Formula & Symmetry & Case & Method & Remark & Result & experimental value \\
\hline
V$_{6}$CoRh & #200 & - & PET-OMat-S (machine-learned potential) & - & ΔH$_{f}$ -0.24 eV/atom & - \\
Ru$_{2}$Al$_{3}$ & #139 & Ga on the Ru site ($\mathrm{Ga_{Ru}}$), 1 in 18 & DFT-PBEsol & - & DOS near E$_{F}$ (about ±0.4 eV) 0.273 states/eV per atom & - \\
Mn$_{2}$CoAl & #216 & Pd on the Co site ($\mathrm{Pd_{Co}}$), 1 in 8 & r²SCAN+rVV10 & doubtful: the run may have ended in a false, metastable or unconverged electronic or spin state & substitution energy -0.69 eV & - \\
Ti$_{2}$CrCN$_{2}$ & #71 & neutral Cr on the Ti site ($\mathrm{Cr_{Ti}}$), 30-atom cell & DFT-PBEsol & doubtful & DOS near E$_{F}$ (about ±0.4 eV) 0.438 states/eV per atom; spin polarisation near the Fermi level 12.89 %; total spin magnetic moment of the cell 9.049 Bohr magnetons; maximum site-projected spin moment 1.844 Bohr magnetons & - \\
CaLaSe$_{2}$ & #123 & neutral Ca on the La site ($\mathrm{Ca_{La}}$), 32-atom cell & DFT-r2SCAN & - & DOS near E$_{F}$ (about ±0.4 eV) 0.328 states/eV per atom & - \\
Rb$_{2}$WF$_{4}$Cl$_{2}$ (010) surface & #12 & 12.3 Å film & r²SCAN+SOC & doubtful: it includes the strain energy of another functional's geometry & surface energy per unit area 0.33 J/m^2 & - \\
LiCo$_{6}$Ge$_{6}$ & #191 & - & DFT-r2SCAN & - & average volume per atom 12.6 Å^3/atom & volume 13.12 Å³/atom (diffraction) \\
VB$_{2}$F$_{8}$ & #12 & neutral F self-interstitial ($\mathrm{F_{i}}$), 33-atom cell, from the pure elements & HSE06+D3(BJ) & doubtful: it includes the strain energy of another functional's geometry & defect formation energy -2.09 eV & - \\
double perovskite IrZnLa$_{2}$O$_{6}$ & - & (010) face, 5.7 Å film & vdW-DF-C09 & doubtful: the gap is so narrow that the bands may be crossed or inverted & computed bandgap energy 0.03 eV & - \\
InAlPAs (010) surface & #8 & 4.1 Å film & DFT-r2SCAN & - & valence band maximum below the vacuum level 5.79 eV & - \\
Ni$_{2}$In$_{3}$ & #164 & Ru on the In site ($\mathrm{Ru_{In}}$) (11-fold site), 1 in 18 & DFT-r2SCAN & - & DOS near E$_{F}$ (about ±0.4 eV) 0.468 states/eV per atom & - \\
AgNO$_{3}$ & #18 & - & DFT-HSE06 & - & computed largest spacing between adjacent energy levels near the Fermi level 3.838 eV; computed HOMO-LUMO gap 3.838 eV & - \\
Ba3ZrRu2O9 & P63/mmc & S substituting for O (next to 2 Ru), 1 in 18 & MACE-MPA-0 (machine-learned potential) & - & substitution energy 2.38 eV & - \\
Mg$_{5}$Ag$_{4}$Zn (101) surface & #123 & 9.8 Å film & DFT-PBEsol & - & WF 3.80 eV & - \\
Ti$_{5}$ZnGa$_{2}$ (100) surface & #139 & 6.0 Å film & DFT-r2SCAN & - & WF 4.00 eV & - \\
Mo$_{8}$P$_{5}$ & #6 & neutral Mo vacancy ($\mathrm{V_{Mo}}$) (site 3 of 8), 26-atom cell, Mo-rich & DFT (LDA) & doubtful: it includes the strain energy of another functional's geometry & defect formation energy 2.13 eV & - \\
TaMoNiAl & F-43m & (110) surface, 8.7 Å film & EAM (force field) & - & surface energy per unit area 1.52 J/m^2 & - \\
ZrW$_{4}$O$_{12}$ & #139 & Nb on the W site ($\mathrm{Nb_{W}}$), 1 in 8 & PBEsol+DMFT & - & largest paramagnetic-state d-shell local moment at long times 0.040 Bohr magnetons; instantaneous d-shell moment (maximum over sites) 1.393 Bohr magnetons & - \\
VMoF6 & R-3 & - & DFT-HSE06 & - & computed largest spacing between adjacent energy levels near the Fermi level 2.507 eV; computed HOMO-LUMO gap 2.507 eV; maximum site-projected spin moment 2.003 Bohr magnetons & - \\
Ti$_{2}$Fe$_{3}$Sb$_{2}$ (11$\bar{2}$0) surface & #160 & 10.4 Å film & r²SCAN+rVV10 & - & electron affinity 4.12 eV & - \\
γ-GaSe & - & Hf on the Ga site ($\mathrm{Hf_{Ga}}$) (site 2 of 2), 1 in 14 & HSE06+D3(BJ) & - & computed largest spacing between adjacent energy levels near the Fermi level 0.992 eV; computed HOMO-LUMO gap 0.442 eV; total spin magnetic moment of the cell 1 Bohr magnetons; maximum site-projected spin moment 0.492 Bohr magnetons & undoped GaSe (R3m): band gap 2.0 eV \\
MgZnS$_{2}$ (010) surface & #26 & 6.8 Å film & mBEEF & - & computed minimum vertical band gap 3.623 eV & - \\
Cd3Hg2STe4 & P1 & (010) surface, 9.0 Å film & DFT-HSE06 & - & computed minimum vertical band gap 1.822 eV & - \\
Rb$_{5}$H$_{3}$Cl$_{2}$ (100) surface & #12 & 6.2 Å film & DFT-r2SCAN & - & electron affinity 0.96 eV & - \\